Within LDA, SnTi₂Se₆ (C2/m, monoclinic) (remark: doubtful) is found to have a density of states within about 0.2 eV of the Fermi level of 0.250 states/eV per atom. Within HSE03, BaPt₂Li₄ (I4/mmm, tetragonal) is found to have a calculated band gap of 0.00 eV. As measured, MnGa2Se4 (I-4) has a volume of 24.76 Å³/atom (diffraction). defect chalcopyrite MnGa₂Se₄ was studied in PBEsol, where its volume equals 24.1 Å³/atom. BaAgAuGa₂ (Imm2, orthorhombic) was studied in LDA, where its density of states within about 0.2 eV of the Fermi level equals 0.388 states/eV per atom. Within r2SCAN, BeCu₂GeS₄ (I4̄2m, tetragonal) is found to have a volume of 17.1 Å³/atom. BiSbS₃ (Pmn2₁, orthorhombic) was studied in DSH, where its calculated band gap equals 1.79 eV. Within HSE06, PbCd₂Te₃ (Pmn2₁, orthorhombic) is found to have a lattice constant a of 4.601 Å, a lattice constant b of 15.81 Å, a lattice constant c of 6.398 Å, a density of 5.813 g/cm³ and a mean distance to the nearest neighbour of 2.868 Å. Within PBEsol, In₄P₂AsSb (P3m1, trigonal) (-3% biaxial strain in the (0001) plane) (remark: without LO-TO splitting) is found to have a highest zone-center phonon frequency of 322 cm-1. Within PBE0, Sb₂Sc₂Se₃STe₂ (Cm, monoclinic) is found to have a calculated band gap of 1.84 eV. CuNiH₃ (Pm3̄m, cubic) was studied in HSE06, where its calculated band gap equals 0.00 eV. Within r2SCAN, TaMoCuPt (Pmmm, orthorhombic) (on the lattice of TaMoIrPt) is found to have a density of states within about 0.2 eV of the Fermi level of 0.763 states/eV per atom, a mean Fermi velocity of 4.293 10⁵ m/s, a Drude plasma energy (mean over directions) of 5.661 eV and a resistivity times mean free path, ρλ (mean over directions) of 8.504 10⁻¹⁶ Ω m². Within PET-OMat-S (machine-learned potential), BeCd₂Hg₂Te₅ (P1, triclinic) is found to have a transverse speed of sound in a polycrystal of 1.611 km/s and an elastic Debye temperature of 166.8 K. Cu₃Co (R3̄m, rhombohedral) was studied in TM, where its net magnetic moment equals 0.41 μB/atom. TaNb₂TiC₄ (P3m1, trigonal) was studied in WC (remark: doubtful: it includes the strain energy of another functional's geometry), where its formation energy equals -0.21 eV/atom. Hf₂ZrS₄Se₂ (Cm, monoclinic) was studied in r2SCAN+D3(BJ), where its lattice constant a equals 6.379 Å, its lattice constant b equals 11.04 Å, its lattice constant c equals 6.001 Å, its density equals 5.770 g/cm³, its mean distance to the nearest neighbour equals 2.568 Å and its β of the conventional cell equals 90.05 °. Within r2SCAN, BeCd₃S₂Se₂ (R3m, rhombohedral) (on the lattice of BeZn3S2Se2) is found to have a mean distance to the nearest neighbour of 2.268 Å and a mean distance from the Cd site to its 4 nearest neighbours of 2.405 Å.